monoclinic PtPdZr4Si4 (C2/m)
functional: PET-OMat-S (machine-learned potential)
average volume per atom: 17.1 A^3/atom

orthorhombic NiTa2 (Fmmm)
functional: DFT-PBEsol
average volume per atom: 15.1 A^3/atom
expt.: NiTa2 (I4/mcm): volume 15.69 Å³/atom (diffraction)

orthorhombic ZnSiAsP (I212121)
functional: optB86b-vdW
average volume per atom: 20.4 A^3/atom

TiO2(B)
functional: Buckingham (force field)
average volume per atom: 11.9 A^3/atom
expt.: TiO2 (P42/mnm): volume 10.41 Å³/atom (diffraction)

tetragonal SnIn2CdAs4 (I-42m)
functional: rev-vdW-DF2
average volume per atom: 29.7 A^3/atom

B3 MgSe
functional: PET-OMAD-S (machine-learned potential)
average volume per atom: 26.2 A^3/atom

orthorhombic Al5InPAs5 (Pmm2), at 8 gigapascals
functional: N12
average volume per atom: 20.7 A^3/atom

tetragonal Ir2HfY (P4/mmm)
functional: r2SCAN+SOC
average volume per atom: 18.7 A^3/atom

monoclinic Pt2MgSi2 (C2/m)
functional: DFT-PBEsol
average volume per atom: 16.4 A^3/atom

Mg3HgSe2Te2 (R3m)
functional: B1WC
average volume per atom: 29.6 A^3/atom

TaP2 (P-1)
functional: hybrid DFT (HSE06)
average volume per atom: 15.7 A^3/atom

chalcopyrite GaAgSe2 (I-42d), +0.8% uniaxial deformation along [110]
functional: optB86b-vdW
average volume per atom: 25.1 A^3/atom
expt.: unstrained GaAgSe2 (I-42d): volume 24.26 Å³/atom (diffraction)

hexagonal AlAgZr (P-6m2), +1.5% uniaxial deformation along [0001]
functional: DFT (r2SCAN)
average volume per atom: 18.8 A^3/atom

Cs3PS3 (R3m)
functional: MS0
average volume per atom: 35.6 A^3/atom

hcp Ag (P63/mmc), under biaxial strain of +1% in the (11-20) plane
functional: DFT (r2SCAN)
average volume per atom: 17.5 A^3/atom
expt.: unstrained Ag (P63/mmc): volume 17.81 Å³/atom (diffraction)

trigonal SnTiS4 (P3m1), under biaxial strain of -2% in the (0001) plane
functional: DFT (LDA)
average volume per atom: 19.5 A^3/atom

Ba3HfSn2O9 (P-3m1)
functional: mBEEF
average volume per atom: 14.3 A^3/atom

monoclinic CoC2N2S2 (C2/m), at 1.5 gigapascals
functional: r2SCAN+rVV10
average volume per atom: 15.3 A^3/atom
expt.: CoC2N2S2 (C2/m) at ambient pressure: volume 16.55 Å³/atom (2 K, diffraction)

tetrataenite (FeNi), under biaxial strain of +1% in the (110) plane
functional: DFT (r2SCAN)
average volume per atom: 11.2 A^3/atom
expt.: unstrained FeNi (P4/mmm): volume 11.49 Å³/atom (diffraction)

rhombohedral AgCa2LiBr6 (R3), +4.5% uniaxial deformation along [1-100]
functional: PET-OMat-S (machine-learned potential)
average volume per atom: 30.1 A^3/atom

hexagonal ordered Si0.5Ge0.5 (P-6m2), at 3 gigapascals
functional: DFT-PBEsol
average volume per atom: 20.5 A^3/atom

monoclinic YGaK2O4 (P2/m)
functional: DFT-PBEsol
average volume per atom: 14.0 A^3/atom

rhombohedral TiSe2 (R3m)
functional: HSE06+D3(BJ)
average volume per atom: 20.6 A^3/atom
expt.: TiSe2 (P-3m1): volume 21.80 Å³/atom (diffraction)

rhombohedral ordered Mg0.4Cd0.6S0.8Se0.2 (R3m), under biaxial strain of -1.5% in the (10-10) plane
functional: DFT (r2SCAN)
average volume per atom: 24.6 A^3/atom

hexagonal close-packed Pd
functional: vdW-DF-cx
average volume per atom: 14.8 A^3/atom
expt.: Pd (Fm-3m): volume 14.71 Å³/atom (diffraction)

TaP (Pnma)
functional: DFT-PBEsol
average volume per atom: 15.7 A^3/atom

cubic AlCoIrTi (F-43m), at 8 gigapascals
functional: hybrid DFT (HSE06)
average volume per atom: 13.1 A^3/atom

tetragonal ZrSi4C5 (I-4)
functional: PET-OMAD-S (machine-learned potential)
average volume per atom: 11.4 A^3/atom

tetragonal Al5Ni (I4/mcm)
functional: TM
average volume per atom: 15.2 A^3/atom

GaAlBi2 (I-42d)
functional: vdW-DF3-opt1
average volume per atom: 32.1 A^3/atom

rhombohedral ordered Sc0.2In0.6Ga0.2N (R3m), under biaxial strain of -0.75% in the (0001) plane
functional: PET-MAD-S 1.6+D3(BJ) (machine-learned potential)
average volume per atom: 14.3 A^3/atom

CsRb2NbSe3Te (Cm), +1% uniaxial strain along [010]
functional: AM05
average volume per atom: 40.5 A^3/atom